Q: What does DFT-r2SCAN give for a nanosheet of MoReSe₄ (molybdenum rhenium selenide) (+0.5% uniaxial strain along the shortest lattice vector)?
A: The a is 3.278 Å, the b-axis lattice constant is 5.792 Å, the mean NN distance is 2.510 Å, the thickness between the outermost atoms is 3.494 Å, the shortest bond length from Se to its first coordination sphere is 2.489 Å and the maximum first-shell bond length around selenium is 2.595 Å.

Q: What does DFT-PBEsol give for Cd₂Hg₂ZnSe₃S₂ [#8] ((100) in-plane biaxial strain of +1%)?
A: The cell volume per atom is 25.9 Å³ per atom.

Q: What does DFT-HSE06 give for Hg₂Zn₅S₇ (mercury zinc sulfide) [#119] (-3% (001) biaxial strain, out-of-plane dimension fixed)?
A: The theoretical smallest direct gap is 1.838 eV, the harmonic average of the effective mass of holes over crystal directions is 0.495 m₀, the energy difference ΔE with respect to the unstrained lattice is 19.27 meV per atom and the mean in-plane normal stress in the tension-positive convention is -5.099 GPa.

Task: estimate the DFT-PBEsol result for Ba3SrZn3F14 [P31m].
Answer: CBM effective mass 0.56 m₀

Q: What does DFT-HSE06 give for Y₃Ni₄Sn₄ intermetallic [#71]?
A: The E_f is -0.63 eV atom⁻¹.

Task: estimate the DFT-HSE06 result for Fe5Sn4Si [P4/mmm].
Answer: theoretical electronic band gap 0.00 eV

Q: What does DFT-PBEsol give for SrCaCoMoO₆ [#85]?
A: The total magnetic moment per atom is 0.30 μB/atom.

Q: What does DFT-HSE06 give for LiZrPdIn intermetallic [#215] (remark: doubtful: it includes the strain energy of another functional's geometry)?
A: The E_f is -0.59 eV atom⁻¹.

Q: What does DFT-PBEsol give for Y₂In₄O₉ (yttrium indium oxide) [#8] ((001) in-plane biaxial strain of -1%)?
A: The cell volume per atom is 12.6 Å³ per atom.

Task: estimate the DFT-r2SCAN result for AgSnBi intermetallic [#215].
Answer: mass per unit volume 8.806 g cm⁻³, mean NN distance 2.944 Å and a 6.900 Å

Q: What does MS-B86bl give for BaRuSbO6 [P312]?
A: The threshold energy for strong absorption (10 per micrometer) is 2.264 eV, the reflectance at 589 nm is 22.57 %, the real part of the complex refractive index at 589 nm is 2.787, the imaginary part of the refractive index at 589 nm is 0.240, the real part of the complex refractive index at 193 nm is 1.964 and the imaginary part of the refractive index at 193 nm is 1.231.

Q: What does DFT-r2SCAN give for tetragonal perovskite strontium hafnate (+0.75% [110] uniaxial strain)?
A: The CBM effective mass is 0.61 m₀.

Q: What does DFT-r2SCAN give for Y₃Tl intermetallic [#221] (remark: without LO-TO splitting)?
A: The highest-frequency Γ mode without LO–TO splitting is 170 1/cm.

Q: What does DFT-PBEsol give for V₂W₂Mo₃ intermetallic [#12] ((001) in-plane biaxial strain of -1.5%)?
A: The cell volume per atom is 14.5 Å³ per atom.

Task: estimate the DFT-PBEsol result for FeCo₂Rh intermetallic [#62].
Answer: wavenumber of the lowest-lying optical phonon at the Brillouin zone centre (negative if imaginary) 73.60 1/cm

Task: estimate the PBEsol+DMFT result for Fe6Ga2N [P4/mmm].
Answer: largest long-lived d-shell local moment in the paramagnetic state 1.693 μB and maximum equal-time d-shell moment 2.276 μB

Q: What does DFT-PBEsol give for WMoC [Pca21] (-0.8% uniaxial strain along [001])?
A: The cell volume per atom is 12.2 Å³ per atom.

Task: estimate the PET-MAD-S 1.6 (machine-learned potential) result for CuCl [F-43m] (on the lattice of CuBr).
Answer: aggregate compressional wave velocity VP 3.149 km/s, shear sound speed (polycrystalline) 1.819 km/s and elastic Debye temperature θD 212.8 K
Measurements on unstrained CuCl (F-43m) find a Debye temperature of 179 K. Measurements on unstrained CuCl (zincblende, F-43m) find a longitudinal speed of sound of 3.512 km/s (Hill average from single-crystal stiffnesses, ultrasonic pulse) and a transverse speed of sound of 1.456 km/s (Hill average from single-crystal stiffnesses, ultrasonic pulse).

Q: What does DFT-HSE06 give for lanthanum yttrium oxide (LaYO₃) [#148] ((112̄0) in-plane biaxial strain of -0.75%)?
A: The CBM effective mass is 0.56 m₀.

Q: What does PET-OMat-S (machine-learned potential) give for Hf₂VTiO₈ (hafnium vanadium titanium oxide) [#21] (remark: without LO-TO splitting)?
A: The highest-frequency Γ mode without LO–TO splitting is 827 1/cm.

Task: estimate the GFN1-xTB (tight binding) result for SnPt₃S₈ (tin platinum sulfide) [#164] (remark: doubtful: it relaxed to a cell whose proportions differ from the given one's by over 8%).
Answer: cell volume per atom 16.6 Å³ per atom

Task: estimate the DFT-PBEsol result for Sr₂GaSe₄ (strontium gallium selenide) [#14].
Answer: shear sound speed (polycrystalline) 1.888 km/s and elastic Debye temperature θD 209.7 K

Task: estimate the OFR2 result for Sc₃TaCo₄ intermetallic [#123].
Answer: theoretical electronic band gap 0.00 eV

Task: estimate the DFT-r2SCAN result for ordered In₀.₅Ga₀.₅P [#25].
Answer: E_f 0.18 eV atom⁻¹